Simulation summary

Crystal  Symmetry  Case  Functional  Remark  Result  experiment
EuPd2As2  I4/mmm, No. 139  -  r2SCAN+U  -  paramagnetic Curie temperature θ_p -32 K  Curie-Weiss temperature -28.1 K (in the basal plane, from the magnetic susceptibility, on a single crystal)
tungsten(VI) oxide (WO3)  P21/c, No. 14  substitutional yttrium on the tungsten site (Y_W), in the growth regime where the defect forms most readily  r2SCAN with HSE06 band edges  -  defect formation energy at mid-gap 4.95 eV  -
CoMnWO6  P-31c, No. 163  -  r²SCAN  -  Curie point T_c 144 K; mean-field ordering temperature 204 K; paramagnetic Curie temperature θ_p -231 K; bandwidth of the spin-wave dispersion 39 meV  -
BaZn2O3  Immm  F on O's site, site 2c at 0.5 0.5 0  r2SCAN with HSE06 band edges  further charges may be stable  trap level E_t − E_v (+1/0) 3.14 eV  -
RbCr3Se3  P63/m, No. 176  -  r2SCAN+SOC  -  local orbital moment on Se for spin quantisation along the c axis 0.004 μB  -
Ca3Ir2Ga3  Pnma, No. 62  193Ir Mössbauer parameters  r²SCAN  -  QS(Ir) -2.10 mm/s; Ir-site V_zz -13.0 ×10²¹ V/m²; asymmetry parameter of the electric field gradient at Ir 0.55  -
CoAuAl2  P4/mmm  197Au Mössbauer spectrum  r²SCAN  -  QS(Au) -1.28 mm/s; Au-site V_zz -12.1 ×10²¹ V/m²; asymmetry parameter of the electric field gradient at Au 0.00  -
iridium sesquisulfide (Ir2S3)  Pbcn, No. 60  hydrogen at an interstitial site (H_i)  HSE  -  trap level E_t − E_v (+1/0) 1.17 eV; trap depth E_c − E_t (+1/0) 0.60 eV  -
honeycomb lithium iridate  -  -  BEEF-vdW  -  atomic volume 9.3 A^3/atom  -
BaWTeO5F2  P21/c, No. 14  tungsten-on-tellurium antisite (W_Te)  r2SCAN with HSE06 band edges  -  trap level E_t − E_v (+2/+1) 3.21 eV; trap depth E_c − E_t (+2/+1) 1.32 eV; trap level E_t − E_v (+1/0) 3.35 eV; trap depth E_c − E_t (+1/0) 1.19 eV; trap level E_t − E_v (0/−1) 3.79 eV; trap depth E_c − E_t (0/−1) 0.75 eV  -
AuVS2  P63/mmc, No. 194  197Au Mössbauer parameters  r²SCAN  -  QS(Au) -4.15 mm/s; Au-site V_zz -39.1 ×10²¹ V/m²; asymmetry parameter of the electric field gradient at Au 0.01  -
ScNbCo2  P4/mmm, No. 123  -  r2SCAN+SOC  -  magnetocrystalline anisotropy constant -0.26 MJ/m³; magneto-crystalline anisotropy energy E_MCA -0.050 meV per magnetic atom  -
TiCrSb  Pnma, No. 62  -  r2SCAN+SOC  -  magnetocrystalline anisotropy constant 0.26 MJ/m³; magneto-crystalline anisotropy energy E_MCA 0.089 meV per magnetic atom  -
Mo2CrB2  Immm, No. 71  -  r2SCAN+SOC  -  magnetocrystalline anisotropy constant 0.057 MJ/m³; magneto-crystalline anisotropy energy E_MCA 0.019 meV per magnetic atom; magnetization due to electron spin 0.05 T  -
BaIn2O4  P21/c, No. 14  -  r2SCAN+SOC  -  900 K conductivity-to-relaxation-time ratio (undoped) 9e-05 ×10¹⁸ per Ω m s  -
Zr3CuAu2Al3  P-62m  -  r²SCAN  -  Au-site V_zz -20.4 ×10²¹ V/m²; asymmetry parameter of the electric field gradient at Au 0.00; magnitude of e²qQ/h at the Au site 269 MHz; highest Au NQR frequency 135 MHz  -
Fr5AuO2Te  P4/mmm, No. 123  197Au Mössbauer parameters  r2SCAN+rVV10  -  QS(Au) -6.50 mm/s; Au-site V_zz -61.3 ×10²¹ V/m²; asymmetry parameter of the electric field gradient at Au 0.00  -
Cmcm HfSi2(010) on R3m GeTe(11-20)  -  -  r2SCAN+rVV10 with HSE06 band edges  this method failed a lab check: a barrier's change between two metals on one substrate  p-type Schottky barrier 0.06 eV  -
AsS2  P21  -  HSE06+SOC  -  Seebeck coefficient S of the undoped material in its most conductive direction at 900 K -539 uV/K; Seebeck coeff. (intrinsic, 2nd most conductive direction, 900 K) 194 uV/K; intrinsic Seebeck coefficient along the least conductive principal axis at 900 K -100 uV/K  -
SrMg2Ir2B  P4/mmm, No. 123  -  r²SCAN  -  Ir-site V_zz -25.0 ×10²¹ V/m²; asymmetry parameter of the electric field gradient at Ir 0.91; magnitude of e²qQ/h at the Ir site 493 MHz; highest Ir NQR frequency 279 MHz  -
BiZrCl2  P-1, No. 2  -  r2SCAN shifted to the HSE06 gap+SOC  -  n(589 nm) 2.95  -
Ca3Ag3Sb2As  P-62m  -  r²SCAN  -  asymmetry parameter of the electric field gradient at Ag 0.07  -
C28H46Li2N4  P-1  -  r2SCAN+rVV10 shifted to the HSE06 gap  -  threshold energy for direct absorption of 10 per micrometer 2.29 eV; α_dir(589 nm) 0.064 per μm  -
wolframite-type magnesium tungsten oxide  P2/c, No. 13  substitutional niobium on the tungsten site (Nb_W), in the growth regime where the defect forms most readily  r2SCAN with HSE06 band edges  -  E_form at the VBM (q = 0) 1.86 eV; E_form at the VBM (q = -1) 2.98 eV  -